DFT results

## zirconium(III) iodide (ZrI₃) [#63]
HSE06 results
theoretical min. direct gap: 1.06 eV

## PtGeS [P213]
PBE results
heat of formation: -0.58 eV/atom

## intermetallic LuZr₄Ga₃ [#63]
r2SCAN results
heat of formation: -0.56 eV/atom

## LiCu₂SnS₄ (lithium copper tin sulfide) [#121]
r2SCAN results
mass per unit volume: 3.98 g/cm^3
energy of cohesion: 3.68 eV/atom
density of states at the Fermi energy: 0.701 per eV per atom

## YbHf2Ta3Ge3 [I4/mmm]
r2SCAN results
atomic volume: 19.1 Å3/atom

## LiBaAlF₆ (lithium barium aluminum fluoride) [#216]
PBE results
heat of formation: -3.53 eV/atom

## VO(AsO4) [P1]
r2SCAN results
atomic volume: 12.9 Å3/atom
experimental value: VO(AsO4) (P21/c): volume 11.92 Å³/atom (298 K, diffraction)

## LiMn₂As₂ (lithium manganese arsenide) [#71]
r2SCAN results
largest atom-resolved magnetic moment: 3.80 Bohr magnetons
spontaneous magnetization: 0.00 T
magnitude of the spin polarization at the Fermi level: 0.0 %
energy advantage of parallel spin alignment over the best alternative arrangement: -265.4 meV per magnetic atom

## Mg3Co5Ni4B6 [P2]
r2SCAN results
heat of formation: -0.29 eV/atom

## Mn₂Cr₃S₆ (manganese chromium sulfide) [#12]
r2SCAN results
net magnetization: 1.79 μB per atom

## β-tin-type indium monoantimonide
r2SCAN results
atomic volume: 27.6 Å3/atom
experimental value: InSb (F-43m): volume 33.98 Å³/atom (diffraction)

## Ca₂Y₂SiS₃ [#59]
r2SCAN results
G-modulus: 43.8 GPa
Young's modulus E: 107 GPa

## CrFeCoB4 [Imm2]
PBE results
mass per unit volume: 6.48 g/cm^3
energy of cohesion: 5.99 eV/atom
density of states at the Fermi energy: 0.35 per eV per atom

## intermetallic CeSc₃Al₄ [#166]
r2SCAN results
bulk modulus B: 73 GPa

## BaHf(BO3)2 [R-3m]
r2SCANh results
net magnetization: 0.00 μB per atom

## LiCoMnO₄ (lithium cobalt manganese oxide) [#74]
r2SCAN results
theoretical bandgap: 1.33 eV

## Co₂O(PO₄) [#58]
r2SCAN+U results
remark: the magnetic order is undecided
net magnetization: 0.62 μB per atom

## intermetallic HfIr₃ [#221]
r2SCAN results
bulk modulus B: 301 GPa
experimental value: bulk modulus 279 GPa (powder, high-pressure X-ray diffraction)

## Lu₂InN₃ (lutetium indium nitride) [#164]
r2SCAN results
atomic volume: 13.1 Å3/atom

## CoPS [Pmn21]
r2SCAN results
theoretical min. direct gap: 1.67 eV

## ferroelectric lithium metatantalate
r2SCAN results
bulk modulus B: 133 GPa
experimental value: bulk modulus 126.36 GPa (trigonal, 298 K, Hill average of measured adiabatic single-crystal elastic constants)

## LiSrAuGe (lithium strontium gold germanide) [#216]
PBE results
heat of formation: -0.42 eV/atom

## M'-yttrium orthotantalate, treated as non-magnetic
r2SCAN results
G-modulus: 76 GPa
Young's modulus E: 197 GPa
experimental value: YTaO4 (P2/c): Young's modulus 182 GPa (film, nanoindentation)

## KMn₂VS₄ (potassium manganese vanadium sulfide) [#3]
HSE06 results
theoretical min. direct gap: 2.24 eV

## intermetallic FeCoPt₂ [#123]
r2SCAN+rVV10 results
mass per unit volume: 15.52 g/cm^3
formation energy with respect to competing phases: -26 meV/atom
energy of cohesion: 5.83 eV/atom
density of states at the Fermi energy: 0.41 per eV per atom

## zinc-blende cuprous hydride, treated as non-magnetic
r2SCAN+rVV10 results
atomic volume: 7.8 Å3/atom
experimental value: CuH (P63mc): volume 8.36 Å³/atom (diffraction)

## SnP2S6 [R3]
HSE06+D3 results
net magnetization: 0.00 μB per atom

## ScRuAs (scandium ruthenium arsenide) [#189]
r2SCAN+rVV10 results
theoretical bandgap: 0.00 eV

## SrBeGe₂S₆ [#140]
r2SCAN results
mass per unit volume: 2.87 g/cm^3
formation energy with respect to competing phases: 309 meV/atom
energy of cohesion: 3.80 eV/atom

## BaIn2Te4 [Cccm]
HSEsol results
heat of formation: -0.94 eV/atom

## MoTcFeB₂ (molybdenum technetium iron boride) [#65], transition: Néel
PBE linear response results
Weiss temperature from linear-response exchange parameters: 8 K
energy width of the spin-wave dispersion from a linear-response (LR) calculation: 128 meV
spin-wave velocity (linear response): 32.1 km s⁻¹

## Pb₂LaF₇ (lead lanthanum fluoride) [#166]
HSE06 results
theoretical min. direct gap: 5.85 eV